Computed values

r2SCAN meta-GGA gives a neutral beryllium vacancy defect (Vac_Be) in Be1 Cd2 Mg1 Te4 [Cm, monoclinic] (supercell size: 48 atoms, reference: pure elements) an E_form of 2.17 eV. PBEsol+D3(BJ) gives a tin substitutional on phosphorus (Sn_P) (site 1 of 2) in alpha-P3N5 [C2/c, monoclinic] (1 of 12 replaced) (remark: doubtful: the moment doesn't fit the electron count, so bands are partly filled on this k-mesh) a M_tot per cell of 0.876 μB and a largest on-site spin moment of 0.082 μB. GGA-PBEsol gives Au2 La2 Ni3 Pd2 [Fmm2, orthorhombic] an average volume per atom of 17.1 Å³ per atom. N12-SX predicts that Ga2 Po1 Se4 [I4/m, tetragonal] has a calculated minimum vertical band gap of 2.646 eV. GGA-PBEsol predicts that Zr substituting for Ca in CaRhGe3 [I4mm] (1 in 5) has an energy of substitution of 0.87 eV. GGA-PBEsol predicts that Mg2Cd2Hg4Te7Se [I4mm] has a formation energy from the elements of -0.29 eV atom⁻¹. HSE06 hybrid DFT predicts that the (010) surface of Cu2CdGeSSe3 [Cm] (12.0 Å film) has an IP of 6.01 eV. mBEEF gives the (111) surface of Co3Ni [Pm-3m] (6.0 Å film) a largest on-site spin moment of 1.952 μB. DFT-LDA gives a neutral cadmium vacancy defect (Vac_Cd) (site 2 of 2) in Cd3 Mg3 Se8 Zn2 [P-4, tetragonal] (supercell size: 32 atoms, reference: pure elements) (remark: doubtful: it includes the strain energy of another functional's geometry) an E_form of 3.65 eV. GGA-PBEsol gives Ca3 Ge4 Zn2 [C2/m, monoclinic] a lowest optical phonon frequency at Γ (imaginary shown as negative) of 44.20 cm^-1. SCAN predicts that C1 Fe1 Sc2 Zn1 [C2/m, monoclinic] has a DOS within ~0.4 eV of EF of 0.340 states/eV per atom. rVV10 gives Li2IrI5Br [Cm] a DOS within ~0.4 eV of EF of 0.667 states/eV per atom, a Hill-averaged shear modulus GH of 5.39 GPa, a Young's modulus E in the Hill approximation of 14.76 GPa, a largest normal-mode wavenumber at the simulation cell's Brillouin-zone center of 256.3 cm^-1, a mixing energy relative to Li2IrBr6 and Li2IrI6 in the P-31m structure of -0.406 meV atom⁻¹ and a Poisson's ratio (Hill) of 0.369. TM predicts that the (11-20) surface of Cr1 Ir1 [P-6m2, hexagonal] (9.3 Å thin film) has a DOS within ~0.2 eV of EF of 0.930 states/eV per atom. GGA-PBEsol gives Nb2 Ni1 S4 [P-1, triclinic] a calculated electronic band gap of 0.00 eV. SOGGA predicts that a silver substitutional on manganese (Ag_Mn) (next to 3 Br and 3 Cl) in Br1 Cl2 I1 Mn2 [Cm, monoclinic] (1 of 8 replaced) (remark: doubtful: it includes the strain energy of another functional's geometry) has an energy of substitution of 1.41 eV. GGA-PBEsol gives the (10-11) surface of Sb3 Te2 [R-3m, rhombohedral] (10.9 Å thin film) a DOS within ~0.2 eV of EF of 0.418 states/eV per atom. GGA-PBEsol gives a vanadium substitutional on zirconium (12-fold site) in Te4 Zr5 [I4/m, tetragonal] (1 of 15 replaced) an energy of substitution of 1.19 eV. PET-OMat-S (machine-learned potential) gives the (110) surface of Ba3Au2Ge4 [C2/m] (8.3 Å film) a surface energy per unit area of 0.55 J m⁻². r2SCAN meta-GGA gives a gallium substitutional on aluminum (Ga_Al) in Al2 Ir3 Mn1 [P-3m1, trigonal] (1 of 12 replaced) an a of 4.250 angstrom, a lattice parameter c of 5.222 angstrom, a ⟨dNN⟩ (dopant site, 8-fold coordination) of 2.610 angstrom and a per-atom volume change ΔV/V0 of 0.164 %. When La2CoPtO6 (P21/c) is measured, the ordered moment is 2.8 μB (monoclinic double perovskite, for Co, 12 K, neutron powder diffraction). N12 predicts that double perovskite La2CoPtO6 has a largest on-site spin moment of 2.325 μB. DFT-LDA predicts that In1 S2 Y4 [P21/m, monoclinic] has a DOS within ~0.4 eV of EF of 0.644 states/eV per atom. GGA-PBEsol gives half-Heusler TiCoAs [F-43m] an average volume per atom of 14.2 Å³ per atom. HSEsol predicts that a platinum substitutional on iron (Pt_Fe) in Fe1 Ir7 [I4/mmm, tetragonal] (1 of 4 replaced) has a DOS within ~0.4 eV of EF of 0.594 states/eV per atom, a DOS spin polarization near EF of -1.28 % and a largest on-site spin moment of 3.702 μB. HSE06 hybrid DFT gives the (1 1 0) surface of Mo1 Ru1 V1 W1 [F-43m, cubic] (4.3 Å thin film) a calculated electronic band gap of 0.00 eV.